crystal & symmetry & system & functional & remark & result & measured \\
\hline
Rb2TlInBr4 & P2/m & on the lattice of K2TlInBr4 & r2SCAN+SOC & - & theoretical band gap 2.83 eV & - \\
ScLaPt2Al2 & P-3m1 & at 12 GPa & PBEsol & - & theoretical band gap 0.00 eV & - \\
Nb2IrPt5 & I4/mmm & - & HSE12s & without LO-TO splitting & highest-frequency Γ mode without LO–TO splitting 179 1/cm & - \\
LaYPtPd & F-43m & - & PET-OMat-S (machine-learned potential) & - & lowest zone-center optical phonon frequency (negative if imaginary) 32.17 1/cm & - \\
Pd2In & Fd-3m & - & N12-SX & - & N(E) within ~0.2 eV of EF 0.491 states/eV per atom & - \\
ZnNbF6 & P312 & at 20 GPa & LDA & - & V/N 10.0 Å³/atom & - \\
LaBrClI & Pm & - & SevenNet-l3i5 (machine-learned potential) & without LO-TO splitting & highest-frequency Γ mode without LO–TO splitting 194 1/cm & - \\
CuNb2Sb3 & P-4m2 & +1.5% uniaxial strain along [001] & PBEsol+DMFT & - & largest lasting magnetic moment of any d shell in the paramagnetic regime 0.180 μB; maximum equal-time d-shell moment 1.770 μB; quasiparticle mass enhancement 1.135 & - \\
TlPN2 & Fd-3m & - & PET-MAD-S 1.6 (machine-learned potential) & - & formation energy -0.18 eV per atom & - \\
Mg3CdZn2O6 & P3m1 & - & WC & - & formation energy -2.03 eV per atom & - \\
Cs3RbC4N4 & Fmm2 & - & N12 & - & formation energy -0.26 eV per atom & - \\
As4Se3 & R-3m & - & rVV10 & - & isotropic shear modulus μ (Hill approximation) 26.66 GPa; VRH Young's modulus 66.73 GPa; C11 108.4 GPa; C12 30.36 GPa; C13 30.02 GPa; C33 44.17 GPa & - \\
TiS2 & P42/mnm & at 2 GPa & GFN1-xTB (tight binding) & doubtful: it relaxed to a cell whose proportions differ from the given one's by over 8% & V/N 17.8 Å³/atom & TiS2 (C2/m) at ambient pressure: volume = 39.12 Å³/atom (diffraction) \\
V3Te4 & P63/m & - & r2SCAN & - & mass density 6.699 g/cc; average nearest-neighbour interatomic distance 2.661 Å; lattice parameter a 10.33 Å; unit-cell parameter c 3.560 Å; average V-site bond length (8 nearest neighbors) 2.771 Å & - \\
Hf2TiS6 & P-3m1 & - & HSE06+D3(BJ) & - & theoretical Eg^dir 1.121 eV & - \\
Zr2PdN & R3m & on the lattice of Ti2PdN & PBEsol & - & intrinsic resistivity at 300 K 14.2 μΩ cm & - \\